Calculated properties

According to PBEsol, Zr3Pt2Si4 (C2/m) (+1.5% biaxial strain in the (010) plane) has an optical reflectivity at a wavelength of 589 nm of 53.17 %, a refractive index at a wavelength of 589 nm of 3.387, an Im(ñ) at 589 nm of 3.112, a refractive index at a wavelength of 193 nm of 1.987 and an Im(ñ) at 193 nm of 2.457.

At the LDA level, Al₂NP (R3m) shows an optical reflectivity at a wavelength of 589 nm of 25.60 %, a refractive index at a wavelength of 589 nm of 3.034, an Im(ñ) at 589 nm of 0.199, a refractive index at a wavelength of 193 nm of 2.190 and an Im(ñ) at 193 nm of 2.131.

At the PBEsol level, Pd₂In₃ (P3̄m1) (+2.4% biaxial strain in the (0001) plane) shows an optical reflectivity at a wavelength of 589 nm of 60.19 %, a refractive index at a wavelength of 589 nm of 2.903, an Im(ñ) at 589 nm of 3.733, a refractive index at a wavelength of 193 nm of 1.143 and an Im(ñ) at 193 nm of 1.984.

At the PBEsol level, CaAuAs (P6̄m2) (-2.4% uniaxial strain along [1-100]) shows an optical reflectivity at a wavelength of 589 nm of 46.02 %, a refractive index at a wavelength of 589 nm of 3.625, an Im(ñ) at 589 nm of 2.339, a refractive index at a wavelength of 193 nm of 1.649 and an Im(ñ) at 193 nm of 1.722.

At the AM05 level, Sr2Ir2GeSi (P4mm) shows an optical reflectivity at a wavelength of 589 nm of 41.08 %, a refractive index at a wavelength of 589 nm of 2.467, an Im(ñ) at 589 nm of 2.175, a refractive index at a wavelength of 193 nm of 1.458 and an Im(ñ) at 193 nm of 1.579.

At the PBEsol level, Re3Fe3Ga2 (Pmmm) (remark: doubtful) shows an optical reflectivity at a wavelength of 589 nm of 59.47 %, an Im(ñ) at 589 nm of 3.797 and an Im(ñ) at 193 nm of 2.222.

At the r2SCAN level, Ta₂C (tantalum hemicarbide) (Pnma) (on the lattice of Mo2C) shows an optical reflectivity at a wavelength of 589 nm of 51.14 %, a refractive index at a wavelength of 589 nm of 3.795, an Im(ñ) at 589 nm of 2.841, a refractive index at a wavelength of 193 nm of 2.288 and an Im(ñ) at 193 nm of 2.243.

According to PBEsol, Co₃PO₈ (R3̄m) (at 20 GPa) has an optical reflectivity at a wavelength of 589 nm of 31.11 %, a refractive index at a wavelength of 589 nm of 3.186, an Im(ñ) at 589 nm of 0.989, a refractive index at a wavelength of 193 nm of 1.241 and an Im(ñ) at 193 nm of 1.372.

According to PBEsol, Zr₅TaSiC₃ (P3m1) (on the lattice of Ti5TaSiC3) has an optical reflectivity at a wavelength of 589 nm of 51.46 %, a refractive index at a wavelength of 589 nm of 3.631, an Im(ñ) at 589 nm of 2.911, a refractive index at a wavelength of 193 nm of 1.662 and an Im(ñ) at 193 nm of 2.264.

At the r2SCAN level, TaRhAu (I4mm) shows an optical reflectivity at a wavelength of 589 nm of 48.16 %, a refractive index at a wavelength of 589 nm of 4.816, an Im(ñ) at 589 nm of 1.826, a refractive index at a wavelength of 193 nm of 1.543 and an Im(ñ) at 193 nm of 2.326.

According to PBEsol, CoPdAs (P4/nmm) has an optical reflectivity at a wavelength of 589 nm of 51.15 %, an Im(ñ) at 589 nm of 2.926, a refractive index at a wavelength of 193 nm of 1.979 and an Im(ñ) at 193 nm of 1.970.

According to PBEsol+D3(BJ), BeHg₃SeTe₃ (Amm2) has an optical reflectivity at a wavelength of 589 nm of 37.49 %, a refractive index at a wavelength of 589 nm of 3.414, an Im(ñ) at 589 nm of 1.538, a refractive index at a wavelength of 193 nm of 1.474 and an Im(ñ) at 193 nm of 2.167.

According to OFR2, Hf₂Ta₆SiGe₃ (C2) has an optical reflectivity at a wavelength of 589 nm of 51.29 %, a refractive index at a wavelength of 589 nm of 3.755, an Im(ñ) at 589 nm of 2.868, a refractive index at a wavelength of 193 nm of 2.684 and an Im(ñ) at 193 nm of 2.377.

According to LDA, MoCl₃ (molybdenum trichloride) (Pm3̄m) has an optical reflectivity at a wavelength of 589 nm of 64.42 %, a refractive index at a wavelength of 589 nm of 0.219, an Im(ñ) at 589 nm of 0.987, a refractive index at a wavelength of 193 nm of 1.306 and an Im(ñ) at 193 nm of 1.116.

According to r2SCAN, ScMn₂B₆ (Immm) (on the lattice of YMn2B6) has an optical reflectivity at a wavelength of 589 nm of 51.99 %, a refractive index at a wavelength of 589 nm of 2.941, an Im(ñ) at 589 nm of 2.996, a refractive index at a wavelength of 193 nm of 1.887 and an Im(ñ) at 193 nm of 2.027.

At the PBEsol level, TiMoTaC3 (C2) shows an optical reflectivity at a wavelength of 589 nm of 40.90 %, a refractive index at a wavelength of 589 nm of 2.783, an Im(ñ) at 589 nm of 2.127, a refractive index at a wavelength of 193 nm of 1.981 and an Im(ñ) at 193 nm of 2.468.

According to PBEsol, B11 TiAu (P4/nmm) (-1.5% biaxial strain in the (110) plane) has an optical reflectivity at a wavelength of 589 nm of 56.98 %, a refractive index at a wavelength of 589 nm of 3.697, an Im(ñ) at 589 nm of 3.509, a refractive index at a wavelength of 193 nm of 1.188 and an Im(ñ) at 193 nm of 2.375.

At the r2SCAN level, CaLaPt₂Ni₆B₂ (P6/mmm) shows an optical reflectivity at a wavelength of 589 nm of 54.74 %, a refractive index at a wavelength of 589 nm of 3.307, an Im(ñ) at 589 nm of 3.268, a refractive index at a wavelength of 193 nm of 1.373 and an Im(ñ) at 193 nm of 1.805.

According to LAK, Ti₆Al₂O (P3̄m1) has an optical reflectivity at a wavelength of 589 nm of 53.94 %, a refractive index at a wavelength of 589 nm of 3.005, an Im(ñ) at 589 nm of 3.171, a refractive index at a wavelength of 193 nm of 1.630 and an Im(ñ) at 193 nm of 1.694.

According to mBEEF, WSn3S4Se4 (R3m) has an optical reflectivity at a wavelength of 589 nm of 32.86 %, a refractive index at a wavelength of 589 nm of 2.393, an Im(ñ) at 589 nm of 1.657, a refractive index at a wavelength of 193 nm of 2.252 and an Im(ñ) at 193 nm of 2.369.

According to rev-vdW-DF2, FeCoSe (P-3m1) has an optical reflectivity at a wavelength of 589 nm of 55.26 %, a refractive index at a wavelength of 589 nm of 3.030, an Im(ñ) at 589 nm of 3.294, a refractive index at a wavelength of 193 nm of 1.558 and an Im(ñ) at 193 nm of 1.823.

According to OFR2, Ag₅GaAs (P4/mmm) has an optical reflectivity at a wavelength of 589 nm of 59.78 %, a refractive index at a wavelength of 589 nm of 1.711, an Im(ñ) at 589 nm of 3.109, a refractive index at a wavelength of 193 nm of 1.077 and an Im(ñ) at 193 nm of 1.599.

According to PBEsol, InB₂ (P6/mmm) has an optical reflectivity at a wavelength of 589 nm of 92.96 %, an Im(ñ) at 589 nm of 5.239, a refractive index at a wavelength of 193 nm of 2.082 and an Im(ñ) at 193 nm of 3.020.

According to r2SCAN, Zr₈SiC₃ (R3̄m) (on the lattice of Ti8SiC3) has an optical reflectivity at a wavelength of 589 nm of 51.72 %, a refractive index at a wavelength of 589 nm of 2.904, an Im(ñ) at 589 nm of 2.969, a refractive index at a wavelength of 193 nm of 1.875 and an Im(ñ) at 193 nm of 2.273.

At the WC level, Nb₃MoRu₂ (P4/mmm) (+1.5% uniaxial strain along [001]) shows an optical reflectivity at a wavelength of 589 nm of 65.73 %, a refractive index at a wavelength of 589 nm of 4.104, an Im(ñ) at 589 nm of 4.674, a refractive index at a wavelength of 193 nm of 0.867 and an Im(ñ) at 193 nm of 2.989.

According to HSE06+BSE, gamma-germanium nitride (Fd3̄m) (-2.4% biaxial strain in the (110) plane) has an optical reflectivity at a wavelength of 589 nm of 18.70 % and a refractive index at a wavelength of 589 nm of 2.523. In the lab, unstrained Ge3N4 (Fd-3m) shows a refractive index of 2.4 (Brillouin scattering combined with laser ultrasonics).

According to HSE06+BSE, PbSiO₃ (lead metasilicate) (Pmmn) (on the lattice of PbCO3) has an optical reflectivity at a wavelength of 589 nm of 16.52 % and a refractive index at a wavelength of 589 nm of 2.369. In experiments on unstrained PbSiO3 (monoclinic), the refractive index is 1.961 (at 589 nm, single value).

At the r2SCAN level, Fe4Co3PdB4 (Amm2) shows an optical reflectivity at a wavelength of 589 nm of 54.39 %, a refractive index at a wavelength of 589 nm of 3.424, an Im(ñ) at 589 nm of 3.234, a refractive index at a wavelength of 193 nm of 1.642 and an Im(ñ) at 193 nm of 1.948.

At the optPBE-vdW level, Mg₅Lu (P4/mmm) shows an optical reflectivity at a wavelength of 589 nm of 80.15 %, a refractive index at a wavelength of 589 nm of 1.648, an Im(ñ) at 589 nm of 5.119, a refractive index at a wavelength of 193 nm of 0.316 and an Im(ñ) at 193 nm of 1.389.

According to mBEEF, Mo₂FeB₂ (molybdenum iron boride) (P4/mbm) (+2.4% biaxial strain in the (110) plane, other dimensions held) has an optical reflectivity at a wavelength of 589 nm of 56.62 %, a refractive index at a wavelength of 589 nm of 3.434, an Im(ñ) at 589 nm of 3.465, a refractive index at a wavelength of 193 nm of 1.690 and an Im(ñ) at 193 nm of 2.548.

At the SCAN level, cubic antiperovskite Ca3GeO (Pm-3m) (+3% biaxial strain in the (001) plane) shows an optical reflectivity at a wavelength of 589 nm of 36.41 %, a refractive index at a wavelength of 589 nm of 3.338, an Im(ñ) at 589 nm of 1.476, a refractive index at a wavelength of 193 nm of 1.176 and an Im(ñ) at 193 nm of 1.515.

At the LAK level, Zr₂Al₃ (Fdd2) shows an optical reflectivity at a wavelength of 589 nm of 50.70 %, a refractive index at a wavelength of 589 nm of 3.259, an Im(ñ) at 589 nm of 2.881, a refractive index at a wavelength of 193 nm of 1.734 and an Im(ñ) at 193 nm of 2.648.